Simulation summary

TlV3O8 (P2_1/m, no. 11) by DFT (r2SCAN) → largest local spin magnetic moment μ_spin 0.000 μ_B
Mg2FeO6, two-dimensional crystal by hybrid DFT (HSE06) → largest local spin magnetic moment μ_spin 3.143 μ_B
Tl2NiC2O6 (R-3, no. 148) by PBE+U → largest local spin magnetic moment μ_spin 1.820 μ_B
Cu2Sc3GaO8 (R-3m, no. 166), under biaxial strain of +1.5% in the (11-20) plane by DFT (PBE) → largest local spin magnetic moment μ_spin 0.592 μ_B, E(ε) − E(0) 3.086 meV per atom, average in-plane stress (tensile positive) 2.901 GPa
NiTi2P2O10 (P2_1/c, no. 14) by DFT (r2SCAN) → largest local spin magnetic moment μ_spin 1.700 μ_B
BeCo2O3 (Imm2, no. 44), under biaxial strain of -2% in the (001) plane by DFT (PBE) → largest local spin magnetic moment μ_spin 2.208 μ_B, E(ε) − E(0) 3.668 meV per atom, average in-plane stress (tensile positive) -2.782 GPa
NaFeGe3O8 (P-1, no. 2) by DFT (r2SCAN) → largest local spin magnetic moment μ_spin 4.070 μ_B
Cd4MnSe5 (R3m, no. 160), under 4 GPa by DFT (PBEsol) → largest local spin magnetic moment μ_spin 4.235 μ_B
Ti2Mn3O8 (Cmce, no. 64) by PBE+U → largest local spin magnetic moment μ_spin 4.580 μ_B
CuBrCl, two-dimensional crystal by hybrid DFT (HSE06) → largest local spin magnetic moment μ_spin 0.609 μ_B
MgPtVO4 (Imma, no. 74) by DFT (r2SCAN) → largest local spin magnetic moment μ_spin 2.020 μ_B
CrPCl, sheet by DFT (PBEsol) → largest local spin magnetic moment μ_spin 2.134 μ_B
Sr2WVO6 (Fm-3m) by DFT (r2SCAN) → largest local spin magnetic moment μ_spin 2.220 μ_B
CaCr2O4 (Fd-3m), spins ferromagnetic by PBEsol+U → largest local spin magnetic moment μ_spin 2.799 μ_B; vs measured: CaCr2O4 (Pnma): ordered moment = 2.88 μB (for Cr, 1.5 K, neutron powder diffraction)
Gd2Fe12P7 (P-6) by PBE+U → largest local spin magnetic moment μ_spin 6.880 μ_B
MnFeTi2O6 (R3, no. 146), under 1.5 GPa by hybrid DFT (HSE06) → largest local spin magnetic moment μ_spin 3.941 μ_B
Rb2Ni3ZrF12 (R-3m, no. 166) by PBE+U → largest local spin magnetic moment μ_spin 1.840 μ_B
EuMg2Sb2 (P-3m1, no. 164) by DFT (r2SCAN) → largest local spin magnetic moment μ_spin 6.575 μ_B
VCuCl2F (C2/m, no. 12), under 6 GPa by revTPSS → largest local spin magnetic moment μ_spin 2.440 μ_B
NiBrI (R3m, no. 160), under biaxial strain of +2% in the (0001) plane by rev-vdW-DF2 → largest local spin magnetic moment μ_spin 1.240 μ_B, E(ε) − E(0) 5.601 meV per atom, average in-plane stress (tensile positive) 1.785 GPa
manganese telluride (Fm-3m, no. 225), under biaxial strain of +0.5% in the (111) plane by hybrid DFT (HSE06) (remark: not the ground state) → largest local spin magnetic moment μ_spin 4.542 μ_B; vs measured: unstrained MnTe (hexagonal NiAs type, P63/mmc): ordered moment = 4.8 μB (for Mn, neutron diffraction)
Sr3Ru2O7 (I4/mmm), -1.5% uniaxial strain along [110] by DFT (PBEsol) (remark: doubtful) → largest local spin magnetic moment μ_spin 0.611 μ_B, E(ε) − E(0) -0.996 meV per atom
Mn5O8 (C2/m, no. 12) by DFT (PBEsol) (remark: doubtful: this method may have relaxed the cell to another structure than the given one) → largest local spin magnetic moment μ_spin 3.919 μ_B; vs measured: ordered moment = 2.4 μB (for Mn, 9 K, neutron powder diffraction)
NbWCo4 (F-43m, no. 216) by AM05 (remark: doubtful) → largest local spin magnetic moment μ_spin 0.001 μ_B
BaCaMn2O6 (P4/mmm, no. 123), under biaxial strain of +0.5% in the (001) plane by DFT (PBE) (remark: not the ground state) → largest local spin magnetic moment μ_spin 2.441 μ_B, E(ε) − E(0) 0.558 meV per atom, average in-plane stress (tensile positive) 1.466 GPa
Pb3Mn2O7 (I4/mmm) by PBE+U → largest local spin magnetic moment μ_spin 3.440 μ_B
LaZnFeO4 (R3m) by DFT (r2SCAN) → largest local spin magnetic moment μ_spin 4.038 μ_B
Ge2MoCrTe6, two-dimensional crystal by DFT-LDA → largest local spin magnetic moment μ_spin 2.912 μ_B
SrBiFeMnO6 (R3) by TPSS → largest local spin magnetic moment μ_spin 3.852 μ_B
Rb2Mn5Sb4 (Cmcm, no. 63) by DFT (PBE) → largest local spin magnetic moment μ_spin 3.870 μ_B
MnNiO2 (C2/m, no. 12) by DFT (PBE) → largest local spin magnetic moment μ_spin 4.161 μ_B
Ti2Ta2Ru5Ni (P4mm), -3.6% uniaxial strain along [100] by DFT-LDA (remark: doubtful: the smearing may have much effect on the result) → largest local spin magnetic moment μ_spin 0.003 μ_B